DFT results

According to a learned potential, quasi-harmonic to first order, on a structure that the potential relaxed and DFT didn't, zircon-type VLaO$_4$ has an α$_L$ (directional avg., 300 K, ML potential) of 2.4 10⁻⁶/K, an average linear CTE (300–1000 K, MLIP) of 3.3 10⁻⁶/K, a thermodynamic Grüneisen parameter at room temperature computed with a machine-learned interatomic potential of 0.41, a MLIP-predicted isochoric thermal pressure coefficient at room temperature of 0.85 MPa/K, a MLIP-predicted coefficient of thermal expansion α$_a$ at room temperature of 0.5 10⁻⁶/K and a linear thermal expansivity parallel to b at room temperature (machine-learned force field) of 0.5 10⁻⁶/K. In the lab, VLaO4 (P21/c) shows a linear thermal expansion coefficient of 9.74 10⁻⁶/K (303 to 1173 K, high-temperature powder XRD).

At the a learned potential, quasi-harmonic to first order, on a structure that the potential relaxed and DFT didn't level, L12 InZr$_3$ shows an α$_L$ (directional avg., 300 K, ML potential) of 8.5 10⁻⁶/K, an average linear CTE (300–1000 K, MLIP) of 8.8 10⁻⁶/K, a thermodynamic Grüneisen parameter at room temperature computed with a machine-learned interatomic potential of 1.46, a MLIP-predicted isochoric thermal pressure coefficient at room temperature of 2.65 MPa/K, a MLIP-predicted coefficient of thermal expansion α$_a$ at room temperature of 8.5 10⁻⁶/K and a linear thermal expansivity parallel to b at room temperature (machine-learned force field) of 8.5 10⁻⁶/K.